Experiment gives NaSbTe2 (alloy, Fm-3m) a band gap of 0.47 eV. According to r2SCAN+D3(BJ), NaSbTe₂ (#12) has a computed E_g of 0.97 eV.
At the HSE06 level, BiNaSSe (#160) shows a computed E_g of 1.92 eV.
According to TM, Co₂MnMg (#123) (-2.25% equibiaxial strain in (001)) has a N(E) within ~0.2 eV of E_F of 0.703 states/eV per atom, a mean Fermi speed of 2.438 10⁵ m/s, a spin polarisation in the vicinity of the Fermi level of 53.28 %, a largest atomic spin magnetic moment of 2.067 Bohr magnetons, an E(ε) − E(0) of 8.001 meV per atom and an average of the two in-plane principal stresses (tension taken as positive) of -5.298 GPa.
According to HSE06+BSE, Al₂KF₇ (#65) has an E_b^exc of the direct-exciton ground state of 1.609 eV, a lowest bright exciton energy of 7.234 eV and a BSE refractive index at 589 nm of 1.487.
In experiments on unstrained CV2 (Pbcn), the volume is 10.99 Å³/atom (diffraction). According to PET-MAD-S 1.6 (machine-learned potential), CV₂ (#164) (uniaxial strain ∥ [112̄0]: -2.4%) has an average volume per atom of 10.6 Å3/atom.
According to MACE-MPA-0 (machine-learned potential), AlGa₃NAs₃ (#25) has an average volume per atom of 19.7 Å3/atom.
According to WC, Cd₂ZnS₂Te (#8) (remark: doubtful: it includes the strain energy of another functional's geometry) has a mixing enthalpy with respect to Imm2 Zn₃S₂Te and Imm2 Cd₃S₂Te of 10.06 meV per atom.
At the r2SCAN level, GaAl₃Mo₄Zr₄ (#38) shows a unit cell dimension a of 5.402 Å, a b-axis lattice constant of 5.402 Å, a lattice constant c of 14.88 Å, a density ρ of 6.876 g/cc, a mean nearest-neighbor separation of 2.734 Å and a minimum first-shell distance around Ga of 2.728 Å.